Within HSE06, N_O in Bi12SnO20 (space group I23) (on the 8c site with fractional coordinates (0.39, 0.39, 0.39)) (remark: further charges may be stable) is found to have a charge-state transition level (3+/−) referenced to the VBM of 1.40 eV and a charge-state transition level (3+/−) under the CBM of 2.11 eV.
V_O in TiSi2O6 (space group C2/c) (frac. coords [0.14, 0.49, 0.96], Wyckoff symbol 8f) was studied in r²SCAN with HSE06 band edges, where its charge-state transition level (2+/+) referenced to the VBM equals 3.12 eV and its charge-state transition level (2+/+) under the CBM equals 2.09 eV.
Within HSE06, a (121)-oriented surface of C4H14MnN8O6 (space group P-1) (O-terminated, with H beneath, from the bulk band edges) is found to have an electron affinity χ of 4.44 eV.
Within r²SCAN+rVV10 with HSE06 band edges, As_i in K2LiInAs2 (space group Cmce) is found to have a number of unpaired spins in charge state +1 of 0.00, a number of unpaired spins in charge state 0 of 1 and a number of unpaired spins in charge state -1 of 0.00.
Within HSE06, Zn on Cu's site next to Zn on Cu's site in Cu2O (space group Pn-3m) (remark: shallow levels aren't counted) is found to have a highest stable charge state of 2 e.
A (130)-oriented surface of ScPt2Si (space group Cmcm) (Si-terminated, with Sc beneath) was studied in r2SCAN, where its shift of the outer Si atoms toward the vacuum, relative to the slab midplane equals -0.06 angstrom.
Within r2SCAN, a (100)-oriented surface of Ni3B (space group Pnma) (Ni-terminated, with B beneath) is found to have a work function Φ of 4.94 eV.
F_N in Sr2BN2F (space group Pnma) (on the 4c site with fractional coordinates (0.32, 0.25, 0.73)) was studied in r²SCAN with HSE06 band edges (remark: further charges may be stable), where its no-phonon line energy for electron trapping by the defect in charge state +2 equals 2.77 eV, its lattice reorganization energy λ (e⁻ capture, initial q = +2) equals 2.03 eV, its avg. phonon energy (e⁻ capture at q = +2) equals 32 meV, its lower limit on the Huang–Rhys factor for electron capture by a center of charge +2 equals 63.8 and its classical electron capture barrier ΔEb (initial charge +2) equals 0.07 eV.
Within HSE06, Ge_Li in trirutile-type Li2GeF6 is found to have a charge-state transition level (3+/+) referenced to the VBM of 3.42 eV and a charge-state transition level (3+/+) under the CBM of 5.39 eV.
Within HSE06, Sb on Ge's site in CaGeO3 perovskite (space group Pnma) is found to have a charge-state transition level (+/0) referenced to the VBM of 3.86 eV and a charge-state transition level (+/0) under the CBM of 0.02 eV.
Within r2SCAN, the Sr–Zr antisite pair in Sr6ZrO8 (space group Fm-3m) (charge: 0) is found to have a close anti-site pair energy of 2.39 eV.
Within HSE06, Si_Ga in GaP (remark: shallow levels aren't counted) is found to have an energetically favoured charge state throughout the gap of 1 e.
Within r2SCAN, the (110) surface of Li5La5Si4N12 (space group P-4b2) (ending in half a plane of La4N4 over N) is found to have a specific surface energy of 1.29 J m⁻².
Within r2SCAN, a (110)-oriented surface of Sr2SnO4 (space group P42/ncm) (O-terminated, with Sr beneath, from the bulk band edges) is found to have an electron affinity χ of 1.41 eV.
Within r²SCAN+rVV10 with HSE06 band edges, V_Te in MgBe2Te3 (space group Cc) (site at 0.36 0.23 0.63, multiplicity 4, Wyckoff letter a) (remark: further charges may be stable) is found to have a no-phonon line energy for electron trapping by the defect in charge state +1 of 1.41 eV, a lattice reorganization energy λ (e⁻ capture, initial q = +1) of 0.69 eV, an avg. phonon energy (e⁻ capture at q = +1) of 20 meV, a lower limit on the Huang–Rhys factor for electron capture by a center of charge +1 of 34.8, a classical electron capture barrier ΔEb (initial charge +1) of 0.18 eV and a free-to-bound emission peak (radiative electron capture, initial q = +1) of 0.71 eV.
Sn_In in Ag2InGaSe4 (space group I-4) was studied in r²SCAN+rVV10 with HSE06 band edges, where its charge-state transition level (+/0) referenced to the VBM equals 1.17 eV and its charge-state transition level (+/0) under the CBM equals 0.02 eV.
Within r2SCAN, a dilute solid solution of cobalt in 211 MAX phase Nb2AlC (remark: it replaces Al) is found to have a solution enthalpy at the solid solubility limit of 1.92 eV, a volume change ΔV of 1.6 Å³ per solute atom and a solute magnetic moment of 2.0 μB.
Within r²SCAN with HSE06 band edges, Zn_Si in beta-Si3N4 (space group P63/m) (remark: further charges may be stable) is found to have an emission FWHM at room temperature for electron capture in charge state -1 of 0.65 eV.
Within r²SCAN+U, rhodonite (MnSiO3) is found to have an average volume per atom of 11.7 Å^3/atom. As measured, it has a volume of 11.50 Å³/atom (diffraction).
Within r²SCAN+rVV10 with HSE06 band edges, S on F's site in C15H13F (space group Cc) (in equilibrium with the phases into which the crystal would decompose) is found to have a midgap formation energy of 0.54 eV.
A (10-1)-oriented surface of MoO3 (space group Pc) (terminated by half a plane of O, with O beneath, from the bulk band edges) was studied in r2SCAN, where its ionization potential (IP) equals 8.56 eV. Experiment gives MoO3 (Pnma) an ionisation energy of 9.5 eV.
A (111)-oriented surface of DyNiBi (space group F-43m) (Bi-terminated, with Ni beneath, from the bulk band edges) was studied in HSE06 (remark: 4f levels left out), where its electron affinity χ equals 4.44 eV.
Within r²SCAN with HSE06 band edges, interstitial Pd in CaPdP2O7 (space group Imma) (remark: further charges may be stable) is found to have a number of unpaired spins in charge state +1 of 1 and a number of unpaired spins in charge state 0 of 2.
Within HSE06, the (001) surface of CdSnAsP (space group I212121) (ending in half a plane of As over Sn, from the bulk band edges) is found to have an ionization potential (IP) of 5.33 eV.
Within r2SCAN, a (001)-oriented surface of IrSbS (space group Pca21) (S-terminated, with Ir beneath) is found to have a work function Φ of 4.80 eV.
Within r²SCAN+rVV10 with HSE06 band edges, Te_Se in Y2TeSe2 (space group Immm) is found to have a number of unpaired spins in charge state +1 of 1 and a number of unpaired spins in charge state 0 of 0.00.
Within r²SCAN+U, a disordered solid solution of NiTa0.5Sb1.5O6 (space group P42/mnm) is found to have an average tantalum–oxygen nearest-neighbour (NN) separation of 1.99 angstrom and an average antimony–oxygen nearest-neighbour (NN) separation of 1.99 angstrom.
The Sr_Hf–Ga_Hf complex in HfZrO4 (space group Pc) (chemically ordered alloy) was studied in PBE0 (remark: the host may rearrange around Ga_Hf–Sr_Hf(0); the host may rearrange around Ga_Hf–Sr_Hf(-1)), where its charge-state transition level (0/−) referenced to the VBM equals 1.11 eV.
Within r²SCAN with HSE06 band edges, interstitial Hf in Ba3HfF10 (space group Cmcm) is found to have a number of unpaired spins in charge state +4 of 0.00, a number of unpaired spins in charge state +2 of 0.00, a number of unpaired spins in charge state +1 of 1, a number of unpaired spins in charge state 0 of 0.00 and a number of unpaired spins in charge state -1 of 1.
Interstitial H in Be2SeS (space group I-42d) was studied in DD-RSH-CAM, where its charge-state transition level (+/−) referenced to the VBM equals 2.26 eV and its charge-state transition level (+/−) under the CBM equals 1.95 eV.
Within r2SCAN, dilute N_C in 211 MAX phase V2AlC (remark: with a chemical potential of -1.49 eV for the replaced atom) is found to have a solution energy E_sol (elemental solute reference) of -2.82 eV.
A (101)-oriented surface of stannite-type Cu2HgGeS4 (terminated by half a plane of Hg, with S beneath, from the bulk band edges) was studied in HSE06, where its electron affinity χ equals 4.41 eV.